Computed values

α2-trititanium aluminide by GGA-PBEsol → atomic volume 16.1 A^3/atom [expt.: volume = 16.72 Å³/atom (300 K, diffraction)]